Calculated properties

NaAs (P4/mmm, #123) by rSCAN -> electronic DOS in a window of about ±0.2 eV centered on the Fermi energy 0.315 states/eV per atom, Fermi velocity averaged over the Fermi surface 10.82 10⁵ m/s
Pt3Ir3Ti2B2 (P4mm, #99) by MACE-MPA-0 (machine-learned potential) (remark: without LO-TO splitting) -> highest optical phonon frequency at Γ 717 cm^-1
ordered Mg0.5Cd0.5S (R3m, #160) by RPBE -> computed E_gap 1.99 eV
O3-NaCoO2 (R-3m) by PET-OMat-S (machine-learned potential) -> mean atomic volume 9.6 Å³/atom
ordered Ta0.25Nb0.75As0.5P0.5 (Pmm2, #25), -1.2% uniaxial deformation along [001] by PBEsol -> mean atomic volume 16.2 Å³/atom
CrBr2 (C2/m, #12), at 3 GPa by LDA (remark: not the ground state; doubtful: it relaxed to a cell whose proportions differ from the given one's by over 8%) -> mean atomic volume 21.8 Å³/atom
SnGe2SiO8 (Pmm2) by MACE-MPA-0 (machine-learned potential) -> frequency of the highest optical mode at Γ in the computed cell 829.2 cm^-1, energy relative to the Imm2 ordering 1.218 meV atom⁻¹
LiLaV2O7 (I-4m2) by PBEsol+U -> harmonic average of the effective mass of holes over crystal directions 1.338 m_0
ordered Ga0.75Al0.25P (R3m, #160), at 6 GPa by GFN1-xTB (tight binding) -> mean atomic volume 20.6 Å³/atom
ordered PbS0.5Se0.5 (Pmmn, #59) by MACE-MPA-0 (machine-learned potential) -> formation energy from the elements -0.56 eV per atom
NbMnS4 (P-6m2, #187) by PBE+D3(BJ) (remark: not the ground state) -> magnetic moment 0.18 Bohr magnetons per atom
wurtzite HgSe (P63mc) by PBE+D3(BJ) (remark: without LO-TO splitting) -> highest optical phonon frequency at Γ 175 cm^-1; vs lab value: HgSe (F-43m): highest zone-centre phonon 132 cm⁻¹ (far-infrared reflectivity)
wurtzite GaAs (P63mc) by PBEsol -> shear modulus (VRH average) 40.15 GPa, Hill-averaged Young's modulus 100.1 GPa, energy relative to zinc blende 12.30 meV atom⁻¹, VRH Poisson's ratio 0.246, empirically predicted hardness HV 6.063 GPa; vs lab value: GaAs (F-43m): shear modulus 46.6 GPa, Young's modulus 118 GPa, Poisson's ratio 0.24; GaAs (phase not stated): Knoop hardness 750 kgf/mm², or 7.35 GPa (single crystal, 25 g indentation load)
ordered In0.25Ga0.5Al0.25Sb (Pmm2, #25), at 4 GPa by LDA -> computed lowest direct bandgap 0.418 eV
ordered LiCl0.75Br0.25 (R-3m, #166), at 2 GPa by HSE06 -> computed lowest direct bandgap 6.552 eV
alpha-BeO, (0001) in-plane biaxial strain of +3.6% by HSE06 -> computed E_gap 8.57 eV; vs lab value: unstrained BeO (wurtzite, P63mc): band gap 10.6 eV